DFT results

Task: estimate the PBE force theorem, mean field result for C15 ScFe<sub>2</sub> (transition: Curie).
Answer: mean-field Curie temperature by the force theorem 1078 K

Task: estimate the r2SCAN meta-GGA result for trigonal ordered Na<sub>0.5</sub>Li<sub>1.5</sub>SO<sub>4</sub> (P-3).
Answer: volume 10.5 Å³/atom

Q: What does r2SCAN meta-GGA give for orthorhombic Rb<sub>2</sub>Te (dirubidium telluride) (Pbcm)?
A: The net magnetic moment is 0.00 μB/atom.

Q: What does r2SCAN+U give for rhombohedral LaCoO<sub>3</sub> (lanthanum cobaltate) (R-3c)?
A: The volume is 11.6 Å³/atom.
As measured, LaCoO3 (Pm-3m) has a volume of 11.15 Å³/atom (diffraction).

Q: What does r2SCAN meta-GGA give for monoclinic Tl<sub>4</sub>Cu<sub>2</sub>Fe<sub>4</sub>O<sub>9</sub> (C2)?
A: The density is 6.93 g/cm³ and the cohesive energy is 4.37 eV/atom.

Task: estimate the r2SCAN meta-GGA result for tetragonal Pd<sub>3</sub>Zn (I4/mmm).
Answer: volume 14.5 Å³/atom

Q: What does DFT (PBE) give for cubic DyMg<sub>7</sub> (Fm-3m) (non-spin-polarized)?
A: The bulk modulus is 36 GPa.

Q: What does r2SCAN meta-GGA give for PbGe2O6 (C2/m)?
A: The bulk modulus is 170 GPa.

Task: estimate the r2SCAN meta-GGA result for hexagonal Li<sub>5</sub>NiN<sub>2</sub> (P6/mmm).
Answer: net magnetic moment 0.12 μB/atom

Q: What does r2SCAN+rVV10 give for pyrite-type MnSe2 (Pa-3)?
A: The calculated band gap is 0.67 eV.

Task: estimate the r2SCAN meta-GGA result for tetragonal ThOS (thorium oxide sulfide) (P4/nmm).
Answer: volume 17.9 Å³/atom
In the lab, it shows a volume of 17.62 Å³/atom (100 K, diffraction).

Task: estimate the r2SCAN meta-GGA result for hexagonal LuAuSi (P-6m2).
Answer: volume 19.4 Å³/atom

Q: What does r2SCAN meta-GGA give for orthorhombic Co<sub>3</sub>V<sub>3</sub>O<sub>8</sub> (Imm2)?
A: The volume is 10.4 Å³/atom.

Task: estimate the HSE06 hybrid DFT result for trigonal RaCd<sub>2</sub>As<sub>2</sub> (P-3m1).
Answer: formation energy -0.69 eV/atom

Q: What does DFT (PBE) give for tetragonal LuTaO<sub>4</sub> (lutetium orthotantalate) (I4<sub>1</sub>/a)?
A: The formation energy is -3.19 eV/atom.

Q: What does r2SCAN meta-GGA give for AgAsTeO6 (R3)?
A: The density is 5.44 g/cm³, the energy above competing phases is 29 meV/atom and the cohesive energy is 3.74 eV/atom.

Q: What does r2SCAN meta-GGA give for tetragonal Sr<sub>2</sub>Mn<sub>2</sub>ZnAs<sub>2</sub>O<sub>2</sub> (I4/mmm)?
A: The formation energy is -1.58 eV/atom.

Q: What does r2SCAN meta-GGA give for monoclinic RhNbO<sub>4</sub> (C2/m)?
A: The net magnetic moment is 0.00 μB/atom.

Task: estimate the HSE06 with spin-orbit coupling result for rhombohedral AgInS<sub>2</sub> (silver indium disulfide) (R-3m).
Answer: excess of the least direct gap over the band gap by HSE06 with spin-orbit coupling 0.00 eV and narrowing of HSE06's band gap by spin-orbit coupling 0.01 eV

Task: estimate the r2SCAN+rVV10 result for Mg3TeS2 (Imm2).
Answer: calculated band gap 2.54 eV

Q: What does r2SCAN+U give for CsPb2FeO6 (Pm)?
A: The net magnetic moment is 0.00 μB/atom.

Q: What does r2SCAN meta-GGA give for orthorhombic CaScSiB<sub>7</sub> (Pmc2<sub>1</sub>)?
A: The shear modulus is 90.6 GPa and the Young's modulus is 226 GPa.

Q: What does r2SCAN meta-GGA give for cubic KNa<sub>2</sub>Pb (Fm-3m)?
A: The formation energy is -0.18 eV/atom.

Task: estimate the r2SCAN+rVV10 result for monoclinic K<sub>2</sub>Ni<sub>4</sub>GeP<sub>3</sub> (Pm).
Answer: density 4.17 g/cm³, cohesive energy 4.12 eV/atom and states at Fermi level 0.277 per eV per atom

Task: estimate the HSE06 hybrid DFT result for triclinic PbP<sub>2</sub>O<sub>6</sub> (P-1).
Answer: calculated band gap 5.58 eV

Q: What does r2SCAN meta-GGA give for tetragonal KTcO<sub>2</sub>F (P4/mmm)?
A: The net magnetic moment is 0.00 μB/atom.

Task: estimate the r2SCAN meta-GGA result for cubic MgMnCo<sub>4</sub> (F-43m).
Answer: volume 12.7 Å³/atom

Task: estimate the r2SCAN meta-GGA result for cubic HfVCo<sub>2</sub> (Fm-3m).
Answer: shear modulus 79 GPa and Young's modulus 207 GPa

Q: What does r2SCAN+rVV10 give for monoclinic Rb<sub>9</sub>Cr<sub>2</sub>P<sub>4</sub>H<sub>5</sub> (C2/m)?
A: The volume is 27.7 Å³/atom.

Task: estimate the DFT (PBE) result for Ta6Os2PdSe (P4/nmm).
Answer: net magnetic moment 0.00 μB/atom

Task: estimate the r2SCAN meta-GGA result for tetragonal LaOs<sub>4</sub>B<sub>4</sub> (P4<sub>2</sub>/n).
Answer: net magnetic moment 0.00 μB/atom

Q: What does r2SCAN+rVV10 give for tetragonal CsAuF<sub>4</sub> (cesium tetrafluoroaurate(III)) (I4/mcm)?
A: The calculated band gap is 3.10 eV.